Simulation summary

Compound; Symmetry; Case; Theory; Calculated electronic band gap [eV]; experimental value
La2TaVO8; I-4m2; -; HSE06; 5.05; -
BaPtSn2Tl; Imm2, orthorhombic; -; optB88-vdW; 0.00; -
CdPd; Pmma, orthorhombic; -; HSE06; 0.00; -
Hf2Rh3Ti; P4/mmm, tetragonal; -; HSE06; 0.00; -
1T-SSeSn; -; +3% uniaxial strain along [11-20]; DD-r2SCANH; 1.54; SSeSn (alloy, P-3m1): band gap 1.59 eV (nanostructure, diffuse reflectance)
Ga4AlP4As; Imm2; -0.8% biaxial strain in the (010) plane; HSE06; 2.06; -
Ge2SSnTe2; P3m1, trigonal; at 1 GPa; PBEsol; 0.26; -
BiBr3Cl3HgK; P1, triclinic; -; HSE06; 3.67; -
MoTa2Ti; Fm-3m, cubic; -; BEEF-vdW; 0.00; -
chalcopyrite magnesium germanium arsenide; -; -; HSE06; 1.54; -
Cs2LiYBr6; Fm-3m; -; evGW0@PBEsol; 6.73; band gap 5.7 eV
ReB2-type osmium diboride; -; -; HSE06; 0.00; OsB2 (Pmmn): band gap 0 eV (a metal, no gap)